[SOGGA11] IrBiTe (P213): volume = 23.1 Å^3/atom
[r²SCAN+D3(BJ)-ATM] YAsV2O8 (I-4m2) (remark: without LO-TO splitting): highest optical phonon frequency at Γ = 938 1/cm
[r²SCAN] A15 Nb₃Sn (Pm-3n, #223), under uniaxial strain of -0.8% in the [001] direction: calculated density = 8.850 g/cc, ⟨d_NN⟩ = 2.703 Å, d_min(Nb–first shell) = 2.609 Å, d_max from Nb to its first coordination shell = 3.265 Å, average Poisson strain = 0.374 % [experiment: unstrained Nb3Sn (Pm-3n): density 8.92 g/cm³]
[PBEsol] Hg1 Mg1 O3 Zn1 (P2/m, #10), under uniaxial strain of -2% in the [001] direction (remark: without LO-TO splitting): highest optical phonon frequency at Γ = 679 1/cm
[LDA] Ni5 Pb1 (Cmmm, #65): net magnetization = 0.00 μB per atom
[r²SCAN] Ge1 In1 Sb1 Te3 (P3m1, #156), in the InGeGaTe₃ lattice: electrical resistivity at 300 K = 48.6 μΩ-cm
[PBEsol] ordered Mg₀.₂₅Cd₀.₂₅Zn₀.₅S (P-42m, #111): static k value = 8.6
[r²SCAN+D3(BJ)] Cs1 In1 O4 Rb1 Sc1 (P2/m, #10): volume = 15.7 Å^3/atom
[LDA] BaTi2P2 (I4/mmm): DOS within ~0.2 eV of E_F = 0.882 states/eV per atom
[r²SCAN+D3(BJ)] Br3 Cl1 Sn1 (Cc, #9), in the PtClBr₃ lattice: theoretical E_g^dir = 1.809 eV
[r²SCAN] Cu1 F1 Se1 Sr1 (P4/nmm, #129): volume = 18.1 Å^3/atom [experiment: volume 18.25 Å³/atom (diffraction)]
[PBEsol] ordered In₀.₂₅Al₀.₇₅Sb₀.₅As₀.₅ (Amm2, #38): transverse sound velocity v_t of the polycrystalline aggregate = 2.584 km/s, Debye temperature (elastic) = 285.2 K
[optPBE-vdW] Cu2 Hg1 Se3 Sn1 Te1 (Cm, #8): theoretical band gap = 0.00 eV
[HSE06] Li3 Na3 Po2 Te1 (Imm2, #44): theoretical band gap = 2.52 eV
[HSE06] Co1 Ge4 Ir3 (Pm, #6) (remark: doubtful: it relaxed to a cell whose proportions differ from the given one's by over 8%): formation energy from the elements = -0.32 eV/atom
[r²SCAN+SOC] V3 Zr1 (Fm-3m, #225): DOS within ~0.2 eV of E_F = 1.612 states/eV per atom, average Fermi velocity = 3.445 10⁵ m/s
[OFR2] ErCu4Zn (F-43m), on the lattice of ScCu4Zn: theoretical band gap = 0.00 eV
[r²SCAN] In2 Pb1 Sn1 (I-4m2, #119): minimum optical phonon frequency ω_min at the Γ point (imaginary modes negative) = 46.60 1/cm
[PBEsol] AgAl (Pnma): calculated density = 6.667 g/cc, ⟨d_NN⟩ = 2.672 Å, lattice constant a = 6.584 Å, length of lattice vector b = 3.039 Å, cell parameter along the c axis = 6.714 Å, ⟨d_NN⟩ (Ag site, 10-fold coordination) = 2.796 Å
[r²SCAN] ordered MgZr₀.₅Ti₀.₅O₃ (C2/m, #12) (remark: doubtful): conduction-band effective mass = 1.00 m_e
[PBEsol] Au1 Cl3 Na4 (Pm-3m, #221): bulk modulus = 24 GPa
[PET-OMat-S (machine-learned potential)] MgCd2HgS4 (I-42m): minimum optical phonon frequency ω_min at the Γ point (imaginary modes negative) = 42.89 1/cm
[PBEsol] Fe1 Ir1 Ta1 Zn1 (F-43m, #216): volume = 13.7 Å^3/atom
[MACE-MPA-0 (machine-learned potential)] MgTa2S6 (C2/m): bulk modulus = 27 GPa